Simulation summary

| compound | space group | system | theory | result | observed |
|---|---|---|---|---|---|
| rock-salt barium sulfide | Fm-3m | at 1.5 GPa | PBE | calculated minimum vertical band gap 2.193 eV | BaS (NaCl structure, Fm-3m) at ambient pressure: smallest direct gap 3.94 eV (2 K, at X) |
| half-Heusler titanium nickel tin | F-43m | - | PBEsol | incompressibility 138 GPa | bulk modulus 124.9 GPa |
| trigonal silver aluminum sulfide (AgAlS2) | P3m1 | - | PBEsol | calculated minimum vertical band gap 1.873 eV | AgAlS2 (I-42d): band gap 3.19 eV (single crystal, 300 K, thermoreflectance) |
| fluorite cadmium fluoride | Fm-3m | on the lattice of CaF2 | PBEsol+D3 | lowest q = 0 optical phonon frequency ν_opt (minus sign if imaginary) 205.2 cm⁻¹ | - |